Simulation summary

Crystal & Symmetry & System & Method & Remark & Result & experimental value \\
\hline
orthorhombic LuPb & Cmcm & - & HSE & - & theoretical bandgap 0.00 eV & - \\
orthorhombic RbSc₂Cl₇ & Cmmm & - & r²SCAN+D3(BJ) & - & min. optical phonon freq. at Γ (imag. as negative) 46.70 cm^-1; average ε_∞ 3.476; static refractive index n(0) averaged over directions 1.864 & - \\
SrAlSi & I41md & - & HSE & - & density of states N(E) averaged over approximately E_F ± 0.2 eV 0.333 states/eV per atom & - \\
Sc7In & Fm-3m & - & PET-OMAD-S (machine-learned potential) & without LO-TO splitting & highest phonon wavenumber at q = 0 (without LO–TO splitting) 215 cm^-1 & - \\
Ca4AsTe2Cl & I4/mmm & - & LDA (VWN) & doubtful & m_e* 0.37 m0 & - \\
SrWF6 & P312 & - & DFT-LDA & - & E_f -3.04 eV atom⁻¹ & - \\
tetragonal MnAgZnIn & P4mm & - & PET-OMat-S (machine-learned potential) & doubtful: it relaxed to a cell whose proportions differ from the given one's by over 8% & min. optical phonon freq. at Γ (imag. as negative) 67.75 cm^-1 & - \\
orthorhombic NbCo₅ & Cmmm & - & r²SCAN & - & average volume per atom 11.7 Å³ per atom & - \\
rhombohedral Li₄RaSb₂ & R3̄m & - & HSE & - & theoretical minimum direct band gap 1.526 eV & - \\
tetragonal barium aluminum tantalate & P4/mmm & - & HSE & - & theoretical bandgap 2.24 eV & - \\
InB3N4 & Cm & +0.5% biaxial strain in the (001) plane & GGA-PBEsol & - & elastic strain energy 0.619 meV/atom; average of the two in-plane principal stresses (tension taken as positive) 2.585 GPa & - \\
tetragonal SrMgTiPt₂ & I4̄m2 & - & GGA-PBEsol & - & average volume per atom 20.7 Å³ per atom & - \\
hexagonal NaMgAs & P6̄m2 & - & HSE & - & theoretical bandgap 0.44 eV & - \\
tetragonal NaLiTeO₄ & I4̄ & - & PBEsol+D3 & doubtful: it relaxed to a cell whose proportions differ from the given one's by over 8% & min. optical phonon freq. at Γ (imag. as negative) 138.5 cm^-1 & - \\
rhombohedral ordered Ga₀.₈Al₀.₂Sb₀.₂As₀.₈ & R3m & - & MACE-MPA-0 (machine-learned potential) & - & shear modulus (VRH average) 29.30 GPa; Young's modulus (Voigt–Reuss–Hill average) 75.62 GPa; C11 106.8 GPa; C12 40.56 GPa; C13 32.48 GPa; C33 116.3 GPa & - \\
rhombohedral MnFeO₃ & R3 & - & HSE & - & magnetic moment per atom 0.80 Bohr magnetons per atom & - \\
trigonal InSnSb & P3m1 & same cell size and shape as AuSnSb & DFT-LDA & doubtful & mean Fermi velocity ⟨v_F⟩ 9.616 10⁵ m/s & - \\
orthorhombic tridymite (silicon dioxide) & C222₁ & pressure: 4.5 GPa & non-SCC DFTB (tight binding) & - & average volume per atom 11.7 Å³ per atom & SiO2 (C2221) at ambient pressure: volume = 15.08 Å³/atom (diffraction) \\
trigonal FeIr₃Al₂ & P3̄m1 & - & MACE-MPA-0 (machine-learned potential) & - & average volume per atom 13.8 Å³ per atom & - \\
Zr4CN & Cmmm & - & GGA-PBEsol & - & average volume per atom 16.2 Å³ per atom & - \\
tetragonal Mg₂ZnN₂ & I4/mmm & +2% strain along [100], no Poisson relaxation & r²SCAN & - & theoretical bandgap 0.65 eV & - \\
tetragonal Sc₅Co₄Pt & P4/mmm & - & HSE & - & theoretical bandgap 0.00 eV & - \\
tetragonal ordered Si₀.₂₅Ge₀.₇₅O₂ & P4̄ & (001) plane strained biaxially by +2.4%, remaining dimensions unchanged & HSE & without LO-TO splitting & highest phonon wavenumber at q = 0 (without LO–TO splitting) 1070 cm^-1 & - \\
tetragonal TaRu₅Si₄ & P4/mmm & - & SCAN+rVV10 & - & theoretical bandgap 0.00 eV & - \\